r²SCAN gives monoclinic Fe10Si (space group C2/m, no. 12) (in the ferromagnetic phase) a density of states within about 0.4 eV of the Fermi level of 0.567 states/eV per atom, a spin polarisation near the Fermi level of -37.46 % and a largest spin moment on one atom of 2.645 μB.
SevenNet-l3i5 (machine-learned potential) predicts that trigonal Mg7HgS6Se2 (space group P3m1, no. 156) has an elastic constant C44 of 15.09 GPa, a Poisson's ratio (Hill average) of 0.346, a longitudinal speed of sound in a polycrystal of 4.959 km/s, a transverse speed of sound in a polycrystal of 2.404 km/s and an elastic Debye temperature of 276.7 K.
HSE gives α-PbO2-type germanium dioxide (-3% (010) biaxial strain, out-of-plane dimension fixed) a theoretical smallest direct gap of 5.010 eV, an energy relative to the unstrained cell of 36.41 meV/atom and a mean in-plane stress, positive in tension of -22.04 GPa. Experimentally, unstrained GeO2 (rutile, P42/mnm) has a band gap of 4.68 eV (10 K, optical absorption).
TM gives Ag6BiAsO8 (space group R3) a density of states within about 0.4 eV of the Fermi level of 0.322 states/eV per atom.
r²SCAN gives chalcostibite CuSbS2 (space group Pnma) (-3.6% uniaxial strain along [010]) a volume of 20.6 Å³ per atom. In the lab, unstrained CuSbS2 (Pnma) shows a volume of 20.69 Å³/atom (diffraction).
MACE-MPA-0 (machine-learned potential) gives Nb17O47 (space group P2/m) a lowest optical phonon at the zone centre (negative if imaginary) of -188.6 cm⁻¹.
r²SCAN predicts that trigonal Zr4Si2CN (space group P-3m1, no. 164) has an energy of formation of -1.06 eV per atom.
DFT-LDA gives monoclinic ordered Cs0.75K0.25O2 (space group C2, no. 5) a density of states within about 0.4 eV of the Fermi level of 1.250 states/eV per atom.
mBEEF gives Ti3Fe4In (space group P4/mmm) a density of states within about 0.2 eV of the Fermi level of 0.312 states/eV per atom.
DD-r2SCANH predicts that In2PdHg2Cl8 (space group C2/m) has a theoretical smallest direct gap of 3.061 eV.
HSE gives Pt3Si (space group C2/m) (-1% biaxial strain in the (100) plane) a theoretical band gap of 0.00 eV.
GGA-PBEsol predicts that cubic AlW2Ta (space group Fm-3m, no. 225) has a density of states within about 0.2 eV of the Fermi level of 0.927 states/eV per atom and a mean Fermi velocity of 4.330 10⁵ m/s.